Simulation summary

Task: estimate the DFT-PBEsol result for GaFeIrSc (space group F-43m) (remark: doubtful; without LO-TO splitting).
Answer: highest-frequency Γ mode without LO–TO splitting 281 cm⁻¹

Q: What does DFT-PBEsol give for α-AlAgO2 (at a pressure of 12 GPa) (remark: without LO-TO splitting)?
A: The highest-frequency Γ mode without LO–TO splitting is 750 cm⁻¹.
Measurements on AlAgO2 (3-layer polytype, R-3m) at ambient pressure find a highest zone-centre phonon of 711 cm⁻¹ (powder, Raman).

Q: What does DFT-PBEsol give for GaCdSbTe (space group R3m) (+0.75% isotropic strain within the (0001) plane) (remark: without LO-TO splitting)?
A: The highest-frequency Γ mode without LO–TO splitting is 202 cm⁻¹.

Q: What does DFT-PBEsol give for ordered In0.6Al0.4P0.6As0.4 (space group Imm2) ((001) biaxial strain, ε∥ = +2%, ε⊥ = 0) (remark: without LO-TO splitting)?
A: The highest-frequency Γ mode without LO–TO splitting is 388 cm⁻¹.

Q: What does MACE-MPA-0 (machine-learned potential) give for Mg3Sn3Se5Te (space group P3m1) (remark: without LO-TO splitting)?
A: The highest-frequency Γ mode without LO–TO splitting is 274 cm⁻¹.

Task: estimate the DFT-r2SCAN result for Ca3Ta2O8 (space group C2/m) (on the lattice of Ca3V2O8) (remark: without LO-TO splitting).
Answer: highest-frequency Γ mode without LO–TO splitting 981 cm⁻¹

Q: What does DFT-r2SCAN give for Ga2Si2O7 (space group C2/m) (remark: without LO-TO splitting)?
A: The highest-frequency Γ mode without LO–TO splitting is 1235 cm⁻¹.

Task: estimate the SevenNet-l3i5+D3(BJ) (machine-learned potential) result for SO3 (space group P2_1/c) (sheared by +1.5% between the [001] and [010] axes) (remark: without LO-TO splitting).
Answer: highest-frequency Γ mode without LO–TO splitting 1431 cm⁻¹

Q: What does DFT-r2SCAN give for orthorhombic InLaO3 (space group Pnma) (uniaxial strain ε = -1.5% along [100]) (remark: without LO-TO splitting)?
A: The highest-frequency Γ mode without LO–TO splitting is 620 cm⁻¹.

Q: What does MACE-MPA-0+D3(BJ) (machine-learned potential) give for GaAuSTe (space group Cc) (remark: without LO-TO splitting)?
A: The highest-frequency Γ mode without LO–TO splitting is 351 cm⁻¹.

Task: estimate the DFT-r2SCAN result for ordered CdSe0.25Te0.75 (space group P-4m2) (remark: without LO-TO splitting).
Answer: highest-frequency Γ mode without LO–TO splitting 170 cm⁻¹

Task: estimate the DFT-r2SCAN result for B19 IrW (-1.5% isotropic strain within the (100) plane) (remark: without LO-TO splitting).
Answer: highest-frequency Γ mode without LO–TO splitting 201 cm⁻¹

Task: estimate the DFT-PBEsol result for GaPd2La (space group R-3m) (remark: without LO-TO splitting).
Answer: highest-frequency Γ mode without LO–TO splitting 197 cm⁻¹

Q: What does PET-OMat-S (machine-learned potential) give for Ta4N3 (space group I4/mmm) (remark: without LO-TO splitting)?
A: The highest-frequency Γ mode without LO–TO splitting is 627 cm⁻¹.

Task: estimate the MACE-MPA-0 (machine-learned potential) result for Au2PtMg3 (space group P4/mmm) (remark: without LO-TO splitting).
Answer: highest-frequency Γ mode without LO–TO splitting 263 cm⁻¹

Q: What does DFT-r2SCAN give for gamma-PbCsI3 (+0.5% isotropic strain within the (001) plane) (remark: without LO-TO splitting)?
A: The highest-frequency Γ mode without LO–TO splitting is 115 cm⁻¹.

Task: estimate the PET-MAD-S 1.6 (machine-learned potential) result for Be4KAs3 (space group P4/mmm) (remark: without LO-TO splitting).
Answer: highest-frequency Γ mode without LO–TO splitting 538 cm⁻¹

Q: What does DFT-r2SCAN give for In2Ba3O6 (space group I4/mmm) (+1% isotropic strain within the (110) plane) (remark: without LO-TO splitting)?
A: The highest-frequency Γ mode without LO–TO splitting is 553 cm⁻¹.

Q: What does PET-OMAD-S (machine-learned potential) give for Sr2CaPbS4 (space group P2/m) (remark: without LO-TO splitting)?
A: The highest-frequency Γ mode without LO–TO splitting is 249 cm⁻¹.

Task: estimate the PET-OMAD-S (machine-learned potential) result for AlAgMg2S4 (space group I-42m) (remark: without LO-TO splitting).
Answer: highest-frequency Γ mode without LO–TO splitting 424 cm⁻¹

Task: estimate the rVV10 result for GeZr3C3Sn (space group Pmm2) (remark: without LO-TO splitting).
Answer: highest-frequency Γ mode without LO–TO splitting 634 cm⁻¹

Task: estimate the vdW-DF3-opt1 result for delafossite ScCuO2 (space group R-3m) (+1.5% biaxial strain in the (11-20) plane) (remark: without LO-TO splitting).
Answer: highest-frequency Γ mode without LO–TO splitting 667 cm⁻¹

Task: estimate the DFT-r2SCAN result for Ga3PSb2 (space group Imm2) (remark: without LO-TO splitting).
Answer: highest-frequency Γ mode without LO–TO splitting 351 cm⁻¹

Q: What does DFT-PBEsol give for ordered Cd0.2Zn0.8Se (space group I-4m2) (remark: without LO-TO splitting)?
A: The highest-frequency Γ mode without LO–TO splitting is 234 cm⁻¹.